Computed values

PBE predicts that monoclinic C5GeSi4 in No. 8 (remark: doubtful) has an electron effective mass of 0.30 electron masses.
PET-OMAD-S (machine-learned potential) predicts that In2PAs in P-4m2 has a shear modulus (Hill average) of 27.96 GPa, a Young's modulus (Hill average) of 72.44 GPa, an elastic constant C11 of 103.5 GPa, an elastic constant C12 of 26.60 GPa, an elastic constant C13 of 47.06 GPa and an elastic constant C33 of 83.21 GPa.
MACE-MPA-0 (machine-learned potential) predicts that monoclinic Al2Ga2N3Sb in No. 6 has a shear modulus (Hill average) of 35.71 GPa, a Young's modulus (Hill average) of 90.98 GPa, a Poisson's ratio (Hill average) of 0.274, a longitudinal speed of sound in a polycrystal of 4.807 km/s, a transverse speed of sound in a polycrystal of 2.683 km/s and an elastic Debye temperature of 361.1 K.
PW91 predicts that alpha-Ta2C in P-3m1 has a volume of 14 Å³ per atom. When it is measured, the volume is 13.77 Å³/atom (293 K, diffraction).
r²SCAN gives ZrHf3Si4 in Pmm2 a density of states within about 0.2 eV of the Fermi level of 0.406 states/eV per atom.
LDA predicts that cubic LaPtBi (lanthanum platinum bismuthide) in No. 216 (lattice fixed to that of LuPtBi) has a mean distance to the nearest neighbour of 2.821 Å and a mean distance from the La site to its 4 nearest neighbours of 2.821 Å.
PBE gives orthorhombic Co2MoTi3 in No. 42 (under uniaxial strain of +1% in the [100] direction) a lattice constant a of 5.001 Å, a lattice constant b of 8.568 Å, a lattice constant c of 8.085 Å, a density of 6.853 g/cm³, a mean distance to the nearest neighbour of 2.517 Å and a shortest distance from Mo to its first shell of neighbours of 2.577 Å.
GW (G₀W₀@PBE) gives α-germanium(II) telluride in No. 160 (biaxial ε∥ = +3%, (0001) plane) a theoretical smallest direct gap of 0.585 eV.
LAK predicts that rhombohedral RhTi in No. 166 has a density of states within about 0.2 eV of the Fermi level of 0.745 states/eV per atom, a mean Fermi velocity of 5.101 10⁵ m/s and an energy relative to the P-6m2 structure of -64.72 meV/atom.
PBEsol predicts that cubic MoC (molybdenum monocarbide) in No. 216 (lattice fixed to that of TaC) has a density of states within about 0.2 eV of the Fermi level of 0.721 states/eV per atom.
PBEsol predicts that orthorhombic MnTe2Zn in No. 47 (under biaxial strain of +2.25% in the (010) plane, other dimensions fixed) has a density of states within about 0.4 eV of the Fermi level of 0.298 states/eV per atom, a largest spin moment on one atom of 3.880 μB and a mean in-plane stress, positive in tension of 2.908 GPa.
r²SCAN gives tetragonal NiSi2Ti in No. 123 a formation energy of -0.5 eV per atom.
PBE gives rhombohedral LiGaSe2 (lithium gallium diselenide) in No. 160 a lowest optical phonon at the zone centre (negative if imaginary) of 52.91 cm⁻¹.
r²SCAN predicts that cubic N4SiZr2 in No. 227 has a volume of 12 Å³ per atom.
r²SCAN gives a free-standing 2D crystal of HfSe2Te2Ti (under an in-plane biaxial strain of +2%) a theoretical band gap of 0.0 eV.
PBEsol gives tetragonal NbGe2 (niobium digermanide) in No. 139 (at p = 9 GPa) a lattice constant a of 3.300 Å, a lattice constant c of 8.349 Å, a density of 8.697 g/cm³, a mean distance to the nearest neighbour of 2.710 Å and a mean distance from the Ge site to its 14 nearest neighbours of 2.894 Å. In the lab, NbGe2 (CrSi2 type, P6222) at ambient pressure shows a density of 8.295 g/cm³ (X-ray density).